{"compound": "GeMoCS", "space_group": "P-6m2", "method": "DFT-PBE", "atomic volume [Å³ per atom]": 13}
{"compound": "Hf3ZrS3Se5", "space_group": "P3m1", "system": "(0001) plane strained biaxially by +1.2%", "method": "PBE+D3(BJ)", "effective mass of electrons [m0]": 0.48}
{"compound": "SnGeO4", "space_group": "Pnc2", "method": "DFT (LDA)", "calculated smallest valence-to-conduction band gap at the same k-point [eV]": 1.425}
{"compound": "Sr2MgBiO6", "space_group": "Fm-3m", "method": "DFT-PBE", "E_f [eV per atom]": -1.9}
{"compound": "BaPbZr2O6", "space_group": "P4mm", "method": "MACE-MPA-0 (machine-learned potential)", "remark": "without LO-TO splitting", "maximum zone-center phonon frequency (no LO-TO splitting) [cm⁻¹]": 723}
{"compound": "η-AuSn4", "space_group": "Ccce", "method": "DFT-r2SCAN", "atomic volume [Å³ per atom]": 26, "expt.": "AuSn4 (Aea2): volume = 24.84 Å³/atom (diffraction)"}
{"compound": "LiAsO2 (lithium metaarsenite)", "space_group": "R-3m", "method": "HSE06@PBE", "calculated smallest valence-to-conduction band gap at the same k-point [eV]": 2.658}
{"compound": "ZrS2 (zirconium disulphide)", "system": "two-dimensional structure, uniaxially strained by +1.5% along a shortest lattice vector, transverse dimensions unchanged", "method": "WC", "CBM depth below vacuum [eV]": 5.3}
{"compound": "GeTe (germanium(II) telluride)", "system": "two-dimensional structure", "method": "DFT-r2SCAN", "harmonic mean of the directional hole effective masses [m0]": 0.151}
{"compound": "Li6NiCl8", "space_group": "Fm-3m", "method": "MACE-MPA-0 (machine-learned potential)", "longitudinal sound speed in the polycrystalline material [km s⁻¹]": 4.902, "shear sound speed (polycrystalline) [km s⁻¹]": 2.764, "Debye temperature from elastic constants [K]": 348.2}
{"compound": "NiAs-type niobium(II) sulfide", "system": "(0001) plane strained biaxially by +1%", "method": "DFT-r2SCAN", "remark": "without LO-TO splitting", "maximum zone-center phonon frequency (no LO-TO splitting) [cm⁻¹]": 374}
{"compound": "pyrochlore Pb2Nb2O7", "method": "DFT (LDA)", "effective mass of electrons [m0]": 0.92}
{"compound": "Cs2PbSe3", "space_group": "C2/m", "method": "DFT-PBEsol", "calculated smallest valence-to-conduction band gap at the same k-point [eV]": 0.912}
{"compound": "Re3N", "space_group": "P-6m2", "system": "(11-20) plane strained biaxially by +1%", "method": "DFT-PBEsol", "unit cell dimension a [Å]": 2.823, "lattice parameter c [Å]": 7.179, "density [g/cc]": 19.36, "⟨dNN⟩ [Å]": 2.293, "shortest bond length from N to its first coordination sphere [Å]": 2.156, "distance from nitrogen to the furthest atom in its first coordination sphere [Å]": 2.167, "expt.": "unstrained Re3N (P-6m2): a = 2.811, c = 7.154 Å"}
{"compound": "Cd2Zn2S3Se", "space_group": "P3m1", "method": "RPBE", "atomic volume [Å³ per atom]": 25}
{"compound": "ScNbMnCo", "space_group": "P4mm", "system": "at the lattice parameters of ScVMnCo", "method": "DFT-PBEsol", "⟨dNN⟩ [Å]": 2.531, "mean Nb-site bond distance (CN = 8) [Å]": 2.518}